{"compound": "Cu2AlGaS4", "space_group": "No. 82", "method": "DFT-HSE06", "calculated band gap [eV]": 2.60}
{"compound": "HgCdSSe", "space_group": "No. 186", "system": "in the HgZnSSe lattice", "method": "WC", "calculated band gap [eV]": 0.00}
{"compound": "Ga2TeS", "space_group": "No. 160", "system": "pressurized to 4 GPa", "method": "MN12-SX", "calculated band gap [eV]": 1.27}
{"compound": "silicon", "space_group": "No. 12", "system": "+3% biaxial strain parallel to (001)", "method": "B3LYP", "calculated band gap [eV]": 1.22, "measured": "unstrained Si (diamond cubic, Fd-3m): band gap 1.12 eV (300 K, absorptance spectroscopy with Tauc analysis)"}